Calculated properties

Heusler InMnNi2 / revPBE / length of lattice vector a: 6.110 Å; vs measured: a = 6.067 Å (L2_1 Heusler, cubic, 293 K, X-ray diffraction)
Na3MoO4Cl (P4/nmm) / PBE+D3 / calculated E_g^dir: 4.34 eV
KTP-type AsKO5Ti / HSE06 / length of lattice vector a: 13.163 Å / b-axis length: 6.593 Å / cell length c: 10.783 Å; vs measured: a = 13.138, b = 6.582, c = 10.787 Å (diffraction, on the paper's own axes)
alpha-SSn, r2SCAN+rVV10 optimized structure / r2SCAN+rVV10 with independent particles and G0W0's gap, where absorption reaches 1 per μm (remark: by direct transitions alone, 0.37 eV above the indirect gap) / calculated optical (excitonic) gap: 1.75 eV; vs measured: band gap 1.05 eV (alpha-SSn, orthorhombic Pnma)
ClO8Pb2Se2V (P2_1) / PBE+D3 (remark: D3 may have made this false) / V/N: 16.0 Å^3/atom; vs measured: volume 15.75 Å³/atom (293 K, diffraction)
Gd5Si3 (P6_3/mcm) / HSEsol / μ_spin(Gd): 7.30 μB
CdP2Si (I-42d) / PBE / formation energy from the elements: -0.23 eV per atom; vs measured: formation enthalpy -108.8 kJ/mol
rock-salt BrK (Fm-3m) / HSEsol / Debye temperature (Θ_D): 176 K; vs measured: Debye temperature 173 K (single crystal)
CuMnO2 (C2/m) / r2SCAN+U (remark: in its own antiferromagnetic order) / net magnetization: 0.00 μB/atom
orthorhombic GaLaO3 / r2SCAN / formation energy from the elements: -2.94 eV per atom
fluorite EuF2 / vdW-DF-cx (remark: without LO-TO splitting) / highest phonon wavenumber at q = 0 (without LO–TO splitting): 281 1/cm
CaTi2O4-type Cr2MgO4 / r2SCAN0 / V/N: 9.2 Å^3/atom; vs measured: Cr2MgO4 (Fd-3m): volume 10.32 Å³/atom (293 K, diffraction)
BCo2 (I4/mcm) / r2SCAN / μ_spin(Co): 1.43 μB; vs measured: ordered moment 0.8 μB (tetragonal CuAl2-type, for Co)
Ba2HgS5 (Pnma), r2SCAN+rVV10 optimized structure / B3LYP / calculated E_gap: 3.08 eV
P12PrRu4 (Im-3) / vdW-DF3-opt2 / V/N: 15.5 Å^3/atom
Ba3Se7Th (Imm2), r2SCAN+rVV10 optimized structure / PBE0 / calculated E_gap: 2.45 eV
FeGa3 (P4_2/mnm) / r2SCAN0 / length of lattice vector a: 6.142 Å / cell length c: 6.413 Å; vs measured: a = 6.263, c = 6.555 Å (diffraction)
full-Heusler MnRu2Si / BEEF-vdW / formation energy from the elements: -0.49 eV per atom
rock-salt SeYb (Fm-3m) / PBE+D3 / formation energy from the elements: -2.01 eV per atom; vs measured: formation enthalpy -443.9 kJ/mol (298 K)
Ni12P7Yb2 (P-6) / r2SCAN+rVV10 / formation energy from the elements: -0.80 eV per atom
skutterudite As3Co (Im-3) / PBE0 / formation energy from the elements: -0.26 eV per atom
1T-NiTe2 (P-3m1) / LAK / length of lattice vector a: 3.912 Å / cell length c: 5.939 Å; vs measured: a = 3.86, c = 5.28 Å (C6)
GdRu2 (P63/mmc) / revPBE+D3 / formation energy from the elements: -0.26 eV per atom; vs measured: formation enthalpy -65.1 kJ/mol (powder, direct synthesis calorimetry)
Pd2Si (P-62m) / MS2 / net magnetization: 0.00 μB/atom